Fe2Mo2NbSc in Imm2, [010] axis strained uniaxially by -1% by PW91 -> volume per atom 15 Å3/atom
Ag2Se in Pn-3m, at 1.5 GPa by MACE-MPA-0 (machine-learned potential) -> volume per atom 30 Å3/atom; vs experiment: Ag2Se (P212121) at ambient pressure: volume 19.80 Å³/atom (diffraction)
GeN4SnZn2 in Pc, (010)-plane biaxial strain: -1% by GGA-PBE -> volume per atom 13 Å3/atom
diamond-cubic Ge by DFT-LDA -> volume per atom 22 Å3/atom; vs experiment: volume 22.63 Å³/atom (diffraction)
Si7Sn in P3m1, (0001)-plane biaxial strain: +2% by GGA-PBEsol -> volume per atom 22 Å3/atom
GeTaCSn in R3m by rVV10 -> volume per atom 21 Å3/atom
NaSbTe2 in R-3m by GGA-PBE -> volume per atom 33 Å3/atom
elpasolite Cl6Cs2LaLi by RPBE -> volume per atom 34 Å3/atom
CdPbSSe in P-6m2, 1.5 GPa by DFT-LDA -> volume per atom 29 Å3/atom
TaCu in R-3m by ADP (force field) (remark: doubtful: it relaxed to a cell whose proportions differ from the given one's by over 8%) -> volume per atom 16 Å3/atom
Al6Te7 in P21/m by GGA-PBEsol -> volume per atom 26 Å3/atom
Mo2SSe7W2 in P3m1, (0001)-plane biaxial strain: -0.5% by PBE+D3(BJ) -> volume per atom 19 Å3/atom
O8STe3Y8 in P4/mmm, 2 GPa by PET-OMAD-S+D3(BJ) (machine-learned potential) -> volume per atom 17 Å3/atom
S2Se in C2, (010)-plane biaxial strain: -2% by PET-MAD-S 1.6+D3(BJ) (machine-learned potential) (remark: doubtful: it relaxed to a cell whose proportions differ from the given one's by over 8%) -> volume per atom 26 Å3/atom
C6MoTa5 in C2/m by GGA-PBEsol -> volume per atom 11 Å3/atom
BiS3Sb in C2, (100)-plane biaxial strain: +1.2% by CHGNet 0.3.0 (machine-learned potential) (remark: doubtful: it relaxed to a cell whose proportions differ from the given one's by over 8%) -> volume per atom 26 Å3/atom
ErSi2 in P6/mmm, -1% uniaxial strain along [0001] by MACE-MPA-0 (machine-learned potential) -> volume per atom 19 Å3/atom
Ge7Si6Sn in R3m, [0001] axis strained uniaxially by +2% by PET-MAD-S 1.6 (machine-learned potential) -> volume per atom 23 Å3/atom
BiBr3 in P21/c by PET-MAD-S 1.6+D3(BJ) (machine-learned potential) -> volume per atom 35 Å3/atom; vs experiment: volume 33.01 Å³/atom (diffraction)
GeHf2O6 in C222, (100)-plane biaxial strain: +2% by CHGNet 0.3.0 (machine-learned potential) -> volume per atom 22 Å3/atom
HfWCN in Pmn21 by DFT-LDA -> volume per atom 11 Å3/atom
HgLa2 in P63/mmc by r2SCAN meta-GGA -> volume per atom 32 Å3/atom
Pt2Mo-type Ni2V in Immm, [100] axis strained uniaxially by +2% by PET-OMAD-S (machine-learned potential) -> volume per atom 11 Å3/atom; vs experiment: unstrained Ni2V (Immm): volume 11.57 Å³/atom (diffraction)
AlB5P6 in P-62m by GFN1-xTB (tight binding) -> volume per atom 17 Å3/atom
GeTiY in P4/nmm by GGA-PBE -> volume per atom 21 Å3/atom; vs experiment: volume 20.85 Å³/atom (diffraction)
Ge3Si3N8 in R3 by PET-OMAD-S (machine-learned potential) -> volume per atom 10 Å3/atom
CoInNi in P3m1 by SevenNet-0 (machine-learned potential) -> volume per atom 14 Å3/atom
L21 CuNi2Sn by GGA-PBEsol -> volume per atom 13 Å3/atom; vs experiment: volume 13.05 Å³/atom (diffraction)
O2Si in Cm by BKS (force field) (remark: doubtful) -> volume per atom 19 Å3/atom; vs experiment: volume 18.43 Å³/atom (298 K, diffraction)
TaReTe4 in P-6m2 by optB88-vdW -> volume per atom 28 Å3/atom
Cu2Pt in P-3m1 by EAM (force field) -> volume per atom 12 Å3/atom
cubic O3SrTi, [111] axis strained uniaxially by +1.5% by rev-vdW-DF2 -> volume per atom 12 Å3/atom; vs experiment: unstrained O3SrTi (Pm-3m): volume 11.91 Å³/atom (diffraction)